| Crystal | Space group | System | Method | Remark | Theoretical bandgap energy [eV] | expt. |
|---|---|---|---|---|---|---|
| In3GaN4 | Pm | +1.6% uniaxial strain along [010] | PBE | doubtful: the gap is so narrow that the bands may be crossed or inverted | 0.10 | - |
| Ga₃AlN₄ | P-43m, cubic | - | PBE | - | 2.37 | Al0.25Ga0.75N (alloy): optical gap = 4.2 eV (film, nanostructure, 10 K, approximate absorption edge, waveguide layer in GaN quantum dot heterostructure, photoluminescence excitation) |
| O3-NaScO₂ | - | - | GW (G0W0 from PBE) | - | 6.45 | - |
| Sn₃GeSi₂N₈ | Imm2, orthorhombic | -2.4% equibiaxial strain in (010) | PBEsol | - | 0.69 | - |
| La₂V₂O₉ | C2/m, monoclinic | external pressure of 10 GPa | WC | doubtful: the gap is so narrow that the bands may be crossed or inverted | 0.03 | - |
| CdS | F-43m, cubic | same cell size and shape as CdSe | PBE0 | - | 2.28 | unstrained CdS (sphalerite, F-43m): band gap = 2.42 eV (298 K) |
| ScAlN2 | P4/mmm | +2% biaxial strain in the (001) plane, other dimensions held | GW (G0W0 from PBE) | - | 1.82 | - |
| NbMoN₂ | Pmm2, orthorhombic | - | LAK | - | 0.00 | - |
| PtGe | F-43m | - | r²SCAN+SOC | - | 0.00 | PtGe (phase not stated): band gap = 0 eV (a metal, no gap) |
| SnGe3Se4 | Pm | -3.6% uniaxial strain along [010] | GLLB-SC | - | 0.95 | - |
| 1T-HfS₂ | P-3m1, trigonal | - | LDA | - | 0.59 | band gap = 1.96 eV (n-type) |
| InGa₃Te₂Se₂ | P3m1, trigonal | -2.4% (0001) biaxial strain, out-of-plane dimension fixed | PBE+D3(BJ) | - | 0.53 | - |
| ZrSnS₄ | P2/m, monoclinic | external pressure of 1.5 GPa | HSE06 | - | 0.32 | - |
| NiPtAg₂Au₄ | P4/mmm, tetragonal | - | vdW-DF | - | 0.00 | - |
| beta-GaS | - | +0.75% [1-100] uniaxial strain | LDA (VWN) | - | 1.35 | unstrained GaS (beta, hexagonal layered, P63/mmc): band gap = 2.62 eV (single crystal, 10 K, optical transmission) |
| WMoN₂ | P-3m1, trigonal | - | RPBE | - | 0.00 | - |